DFT results

In5AlAsSb5 [P1] | PBE | volume per atom 34 Å³/atom
MgMnMo2N4 [P-3m1] | SevenNet-l3i5 (machine-learned potential) | volume per atom 10 Å³/atom
ordered Si0.5Ge0.5C7 [Imm2] | PW91 (remark: doubtful: it includes the strain energy of another functional's geometry) | formation energy 0.5 eV atom⁻¹
Ta2O5 [Pmmn] | PET-MAD-S 1.6 (machine-learned potential) | volume per atom 14 Å³/atom [experiment: Ta2O5 (Pmmm): volume 12.73 Å³/atom (diffraction)]